Calculated properties

1. MgLaPd2 (R-3m): r²SCAN (remark: doubtful) unscreened plasma frequency along c 3.063 eV
2. Zn3AgCu2 (No. 123): PBEsol (remark: doubtful) unscreened plasma frequency along c 8.811 eV
3. tantalum (Ta) (No. 229), uniaxial strain ∥ [001]: +1%: LDA unscreened plasma frequency along c 8.876 eV, (ρλ)_avg over directions 4.188 10⁻¹⁶ Ω m², bulk resistivity × MFP, basal plane 4.147 10⁻¹⁶ Ω m², ρ × λ parallel to the c axis 4.271 10⁻¹⁶ Ω m²; vs expt.: unstrained Ta (Im-3m): plasma energy = 7.2 eV (295 K, Drude fit)
4. ScSb (P63/mmc): r²SCAN (remark: doubtful) unscreened plasma frequency along c 1.956 eV
5. BaRh2Ga (R-3m): PBEsol (remark: doubtful) unscreened plasma frequency along c 1.812 eV
6. SrLiO2 (No. 123): AM05 (remark: doubtful) unscreened plasma frequency along c 0.705 eV, ρ × λ parallel to the c axis 130.2 10⁻¹⁶ Ω m²
7. BaZnSiGe2 (No. 107): PBEsol (remark: doubtful) unscreened plasma frequency along c 2.261 eV, ρ × λ parallel to the c axis 63.71 10⁻¹⁶ Ω m²
8. MgYAlGe2 (No. 156): r²SCAN (remark: doubtful) unscreened plasma frequency along c 1.323 eV, ρ × λ parallel to the c axis 156.6 10⁻¹⁶ Ω m²
9. Hf2GaSb3 (P-4m2): r²SCAN (remark: doubtful) unscreened plasma frequency along c 2.109 eV, ρ × λ parallel to the c axis 76.14 10⁻¹⁶ Ω m²
10. Ta2C (R-3m), on the lattice of Zr2C: r²SCAN (remark: doubtful) unscreened plasma frequency along c 2.367 eV, ρ × λ parallel to the c axis 20.91 10⁻¹⁶ Ω m²
11. HfZr4Cu (No. 123): r²SCAN (remark: doubtful) unscreened plasma frequency along c 3.091 eV
12. Ta2CoAl3 (R-3m), at 5 GPa: r²SCAN (remark: doubtful) unscreened plasma frequency along c 3.673 eV
13. BaSrPtSi (No. 160): r²SCAN (remark: doubtful: two programs disagree under PBEsol) unscreened plasma frequency along c 0.844 eV, ρ × λ parallel to the c axis 172.1 10⁻¹⁶ Ω m²
14. HfIn (No. 129): PBEsol (remark: doubtful) unscreened plasma frequency along c 3.700 eV, ρ × λ parallel to the c axis 22.82 10⁻¹⁶ Ω m²
15. Ba2NiAuAs2 (No. 187): r²SCAN (remark: doubtful) unscreened plasma frequency along c 0.170 eV
16. Mg2InN (R-3m): r²SCAN (remark: doubtful) unscreened plasma frequency along c 1.929 eV, ρ × λ parallel to the c axis 73.29 10⁻¹⁶ Ω m²
17. Zr5Cd (P4/mmm): r²SCAN (remark: doubtful) unscreened plasma frequency along c 3.305 eV
18. SrAu2Cd (No. 166): r²SCAN (remark: doubtful) unscreened plasma frequency along c 3.747 eV, ρ × λ parallel to the c axis 29.41 10⁻¹⁶ Ω m²
19. Ta2AuSi (P4/mmm): PBEsol (remark: doubtful) unscreened plasma frequency along c 3.881 eV
20. hafnium diantimonide (HfSb2) (No. 140): PBEsol (remark: doubtful) unscreened plasma frequency along c 1.760 eV, ρ × λ parallel to the c axis 63.27 10⁻¹⁶ Ω m²
21. MgTi2Mo (No. 123): r²SCAN (remark: doubtful) unscreened plasma frequency along c 3.085 eV
22. Ti2CAs (No. 160): r²SCAN (remark: doubtful) unscreened plasma frequency along c 4.987 eV, ρ × λ parallel to the c axis 8.180 10⁻¹⁶ Ω m²
23. SrNiCuSi (No. 160): PBEsol (remark: doubtful) unscreened plasma frequency along c 2.033 eV, ρ × λ parallel to the c axis 57.78 10⁻¹⁶ Ω m²
24. LaPt2Cd2 (No. 139), fixed LaPt2Sn2 cell: r²SCAN (remark: doubtful) unscreened plasma frequency along c 4.364 eV